First-principles data

Task: estimate the a learned potential, on slabs that it relaxed and DFT didn't result for trigonal B4 Na1 Sb2 Sc3 in P-3m1.
Answer: fractional contribution of the dominant facet family to the Wulff surface area, using MLFF-relaxed rather than DFT-relaxed slabs 43 %, elongation of the Wulff polyhedron based on surface slabs relaxed by a machine-learned force field instead of DFT 1 and equilibrium morphology sphericity (slabs optimised by ML potential, not by DFT) 0.87

Task: estimate the DFT (r2SCAN) result for orthorhombic N4 Re2 Zn1 in Imm2.
Answer: ρ 9.66 g/cm³, ΔE vs. competing phases 105 meV per atom and cohesive energy of the solid 5.19 eV/atom

Q: What does r2SCAN+rVV10 give for monoclinic Ba3 S7 Zr2 in C2/m?
A: The bulk modulus K is 51 GPa.

Task: estimate the DFT (r2SCAN) result for triclinic Al3 Ge2 K6 Li1 O12 in P1.
Answer: E$_{form}$ -2.37 eV/atom

Task: estimate the the study of adsorption in HSE06+D4 (starting from r2SCAN+rVV10's structures) result for the (0 0 1) face of monoclinic Cd2 In2 Te5 in C2.
Answer: E$_{ads}$(O) from HSE06+D4 2.12 eV, E$_{ads}$(S) from HSE06+D4 0.37 eV and difference in adsorption energies ΔE$_{ads}$(O) − ΔE$_{ads}$(S) from D4-corrected HSE06 1.75 eV

Q: What does DFT (r2SCAN) give for monoclinic O7 Sn2 Ta2 in P2/c?
A: The atomic volume is 15.6 A^3/atom.
In the lab, O7 Sn2 Ta2 (Fd-3m) shows a volume of 13.04 Å³/atom (diffraction).

Task: estimate the r2SCAN+rVV10 result for orthorhombic Ag1 Ca7 Cl4 Cu6 O12 in Amm2.
Answer: G-modulus 52 GPa and Young modulus 130 GPa

Q: What does DFT (r2SCAN) give for monoclinic Ca12 Ge1 Hf5 O24 in P2/m?
A: The E$_{form}$ is -3.38 eV/atom.

Task: estimate the r2SCAN+rVV10 result for the (12-30) face of hexagonal Cs1 Mo3 Se3 in P6$_3$/m.
Answer: work function φ 3.31 eV

Task: estimate the DFT (r2SCAN) result for the (2 1 0) face of cubic Sb1 Ti1 in P2$_1$3.
Answer: work function φ 4.23 eV

Task: estimate the DFT (r2SCAN) result for half-Heusler TiFeSb.
Answer: E$_{form}$ -0.36 eV/atom

Task: estimate the HSE06+D3 result for tetragonal Ba1 Ga1 O3 P1 Sr1 Zn1 in P4/nmm.
Answer: theoretical band-gap energy 1.80 eV

Task: estimate the DFT (r2SCAN) result for Hf5Te4 in I4/m.
Answer: E$_{form}$ -0.72 eV/atom

Q: What does DFT (r2SCAN) give for the (-1 2 1) face of triclinic O12 Ta1 W1 Y5 in P-1?
A: The surface formation energy is 1.24 J m⁻².

Task: estimate the DFT (r2SCAN) result for trigonal N4 Sc1 Ta3 in P-3m1.
Answer: atomic volume 10.7 A^3/atom

Q: What does hybrid DFT (HSE06) give for Ho2Cu3ScO6 in P63/mcm (remark: 4f levels left out)?
A: The theoretical band-gap energy is 3.84 eV.